Computed values

compound & space group & system & method & remark & result & observed \\
\hline
As₂TeO₈ & P2₁/c & - & r2SCAN+rVV10 & - & formation energy -1.14 eV/atom & - \\
Zn3Si4H4Br6 & P-3m1 & - & r2SCAN+rVV10 with independent particles and HSE06's gap, where absorption reaches 1 per μm & by direct transitions alone, 1.13 eV above the indirect gap & photon energy at which absorption reaches 1 per μm 3.24 eV & - \\
rock salt InP & - & - & r²SCAN & - & root-mean-square Fermi velocity 7.46 10⁵ m/s; plasma frequency along a 6.28 eV; plasma frequency along b 6.28 eV; plasma frequency along c 6.28 eV & - \\
BeAlTiO4 & Pnma & - & r2SCAN+U & the magnetic order is undecided & largest atomic moment 0.72 μB; magnetisation 0.18 T; lead of parallel spins over the best other order 0.0 meV per magnetic atom & - \\
TiOS & P2₁3 & - & HSE06 & - & calculated least direct gap 2.86 eV & - \\
LiInSeS & F-43m & - & r²SCAN & - & electronic permittivity by r2SCAN 6.79 & - \\
MnB₄ & P6₃/mmc & - & r²SCAN & - & largest atomic moment 0.93 μB; magnetisation 0.26 T; size of the spin polarisation at Fermi level 42 %; lead of parallel spins over the best other order 28 meV per magnetic atom & - \\
Ru2TiSi & Fm-3m & - & r²SCAN & - & lattice thermal conductivity in its best direction at 300 K by the Boltzmann equation in r2SCAN 33.27 W/(m K) & - \\
AlV₂N₃ & R-3m & - & r²SCAN & - & shear modulus 261 GPa; Young's modulus 617 GPa & - \\
KTlRe2O8 & I-4 & - & r²SCAN & without LO-TO splitting & highest zone-center phonon 992 cm-1 & - \\
Cs₈Ag & I4/m & - & r²SCAN & - & magnetic moment 0.00 μB/atom & - \\
Cu₂Se₃ & Fdd2 & - & r2SCAN+rVV10 & - & ratio of the second-greatest to the greatest of the three principal plasma energies 0.68; share of sunlight that a flat surface absorbs 55 %; transmittance of daylight through a film 10 nm thick 32 %; plasmonic quality −ε1/ε2 at 633 nm 0.00; reflectance at 633 nm 45 %; contrast of the reflectance between polarisations at 633 nm 25 points & - \\
Tl₂Ta₃NbO₁₁ (011) & C2/c & - & r²SCAN & - & surface energy 0.91 J/m2 & - \\
Ni₂SbTe₂ & P6₃/mmc & - & r2SCAN+rVV10 & - & bulk modulus 55 GPa & - \\
Sr₂ZrGeO₆ & Fm-3m & - & PBE0 & - & formation energy -2.90 eV/atom & - \\
CsSrAsSe4 & P212121 & (310) surface & r2SCAN+rVV10 & - & surface energy 0.29 J/m2 & - \\
ZnAu₂SiTe₄ & I-42m & - & r²SCAN & - & volume 29.4 Å³/atom & - \\
YIn₂SbO₇ & Imma & - & r²SCAN & - & volume 12.6 Å³/atom & - \\
Zn₂SnGeP₄ & I-4 & - & r²SCAN & - & bulk modulus 79 GPa & - \\
GeSe & Cmcm & - & r2SCAN+rVV10 & - & volume 26.3 Å³/atom & GeSe (Pnma): volume = 22.57 Å³/atom (diffraction) \\
K2Sr6Cd7Ge39 & R3 & (3-2-12) surface & r2SCAN+rVV10 & perhaps lowered by a distortion & surface energy 0.80 J/m2 & - \\
Fe₄Co₃Al & Im-3m & - & r²SCAN & - & formation energy -0.15 eV/atom & - \\
MoOF₄ & I4 & - & r²SCAN & - & magnetic moment 0.00 μB/atom & - \\
GeS₂ & P4₂/nmc & - & optB86b-vdW & - & density 3.40 g/cm³; energy above competing phases 22 meV/atom & GeS2 (orthorhombic, Fdd2): density = 2.94 g/cm³ (287 K) \\
LaGeAsO₆ & P312 & temperature: 300 & Boltzmann equation in r2SCAN & - & mean lattice thermal conductivity at 300 K by the Boltzmann equation in r2SCAN 10.10 W/(m K); lattice thermal conductivity in its worst direction at 300 K by the Boltzmann equation in r2SCAN 7.69 W/(m K); ratio of the best direction's lattice thermal conductivity to the worst's at 300 K by the Boltzmann equation in r2SCAN 1.47; mean width of the phonons, as a share of their frequency, at 300 K by the Boltzmann equation in r2SCAN 1.18 %; share of the lattice thermal conductivity that is tunnelling between modes at 300 K by the Boltzmann equation in r2SCAN 2.84 % & - \\
ScNb4C4H & I4/m & - & linear response in PBEsol & - & electron-phonon coupling λ 0.65 & - \\
SrLu3AlSiO9 & P21/c & - & r²SCAN & - & volume 13.3 Å³/atom & - \\
Ti₃Sn₁₁O₇ & C2/m & - & r²SCAN & - & formation energy -1.39 eV/atom & - \\
Po₂Te₃ & C2/m & - & r2SCAN+rVV10 & - & formation energy 0.02 eV/atom & - \\
Cu₃Au₃Nb₂Se₈ & P-43m & - & r²SCAN & - & volume 25.1 Å³/atom & - \\
La₂Pd₁₁Ga₃Th₄O₁₀ & P4mm & - & r2SCAN, with independent particles & - & film's extinction coefficient k at 193 nm 1.16; film's refractive index n at 193 nm 2.15 & - \\
Zn₂InPS₂ & P3m1 & - & r2SCAN+rVV10 & - & formation energy -0.70 eV/atom & - \\